Task: estimate the r²SCAN result for orthorhombic ordered W₀.₅Mo₀.₅O₃ (space group Pmm2, orthorhombic) (remark: doubtful).
Answer: mean electron effective mass 0.24 m_e

Q: What does LDA give for trigonal ordered Ge₀.₈₇₅Si₀.₁₂₅C (space group P3m1, trigonal) ((0001) plane strained biaxially by -1.6%)?
A: The density of states within about 0.4 eV of the Fermi level is 0.167 states/eV per atom.

Task: estimate the PBE0@PBE result for monoclinic ordered Ga₀.₇₅Al₀.₂₅N (space group Cm, monoclinic) (Cm site ordering, fraction of unlike pairs = 33%).
Answer: theoretical smallest direct gap 3.954 eV
When Ga0.75Al0.25N (alloy, P63mc) is measured, the band gap is 3.95 eV (film, 106 nm, 300 K, spectroscopic ellipsometry).

Q: What does r²SCAN give for Cd2TeSe (space group Cm) (-1.5% uniaxial strain along [010])?
A: The hole mass (harmonic mean over directions) is 0.243 m_e, the energy relative to the unstrained cell is 1.036 meV/atom and the uniaxial stress, positive in tension is -0.624 GPa.

Task: estimate the revPBE result for half-Heusler BiNiY (space group F4̄3m, cubic).
Answer: Poisson's ratio (Hill average) 0.243, longitudinal speed of sound in a polycrystal 4.035 km/s, transverse speed of sound in a polycrystal 2.351 km/s and elastic Debye temperature 272.4 K

Task: estimate the SevenNet-0 (machine-learned potential) result for trigonal W₃NbSe₄Te₄ (space group P3m1, trigonal) (remark: doubtful: it includes the strain energy of another functional's geometry).
Answer: formation energy -0.44 eV/atom

Q: What does GGA-PBE give for orthorhombic FeDyB₃C (space group Pbam, orthorhombic)?
A: The formation energy is -0.43 eV/atom.

Task: estimate the GGA-PBEsol result for Bi2Se (space group I41/amd) (+1% uniaxial strain along [001]) (remark: doubtful).
Answer: density of states within about 0.2 eV of the Fermi level 0.425 states/eV per atom

Task: estimate the GGA-PBEsol result for 3C-SiC (space group F-43m).
Answer: Poisson's ratio (Hill average) 0.170, Vickers hardness (empirical estimate) 28.25 GPa, longitudinal speed of sound in a polycrystal 12.10 km/s, transverse speed of sound in a polycrystal 7.629 km/s and elastic Debye temperature 1147 K
As measured, it has a Poisson's ratio of 0.17 (3C, 298 K, isotropic aggregate average from single-crystal elastic constants), a Vickers hardness of 26 GPa (β), a longitudinal speed of sound of 11.2 km/s (cubic) and a Debye temperature of 1200 K (3C, quoted as acoustic-phonon Debye temperature, approximate). As measured, SiC (phase not stated) has a transverse speed of sound of 7485 m/s (ceramic).

Task: estimate the r2SCAN+D3(BJ) result for trigonal CaPb₂I₆ (space group P3m1, trigonal) ((0001) plane strained biaxially by +1.5%).
Answer: theoretical band gap 2.68 eV

Q: What does HSE06@PBE give for orthorhombic tridymite (SiO2) (space group C2221)?
A: The theoretical band gap is 7.42 eV.
In experiments on SiO2 (phase not stated), the band gap is 9.0 eV (indirect).

Q: What does GGA-PBEsol give for NiAs-type chromium monotelluride ((112̄0) plane strained biaxially by +2.4%)?
A: The lattice constant a is 4.090 Å, the lattice constant c is 6.070 Å, the density is 6.922 g/cm³, the mean distance to the nearest neighbour is 2.777 Å, the shortest distance from Cr to its first shell of neighbours is 2.777 Å and the longest distance from Cr to its first shell of neighbours is 3.035 Å.
As measured, unstrained CrTe (hexagonal pyrrhotite structure, P63/mmc) has a = 3.989, c = 6.224 Å.

Task: estimate the SevenNet-l3i5 (machine-learned potential) result for AuCuSn2 (space group P3m1).
Answer: formation energy -0.11 eV/atom

Task: estimate the MEAM (force field) result for monoclinic Co₂Fe (space group C2/m, monoclinic) ((001) plane strained biaxially by -1.5%).
Answer: volume 11.2 Å³/atom

Q: What does PW91 give for monoclinic Fe₃Mn (space group C2/m, monoclinic)?
A: The theoretical band gap is 0.00 eV.

Q: What does PET-OMAD-S (machine-learned potential) give for Sr2ZrTiO6 (space group I4/m)?
A: The volume is 12.7 Å³/atom.